DFT results

* Y₂GeO₅ [Cmc2₁, no. 36]: PBEsol calculated direct gap Eg,dir 2.374 eV
* In₃PAs₂ [Imm2, no. 44]: MS2 calculated direct gap Eg,dir 0.280 eV; vs experiment: In3PAs2 (alloy, F-43m): band gap 0.7 eV (0 K, transmission edge and photoluminescence)
* BeHg₄Se₅ [I4̄, no. 82]: PBE0 calculated direct gap Eg,dir 1.160 eV
* AlB₄N₅ [I4̄, no. 82], (001)-plane biaxial strain: +1.5%: rev-vdW-DF2 calculated direct gap Eg,dir 4.924 eV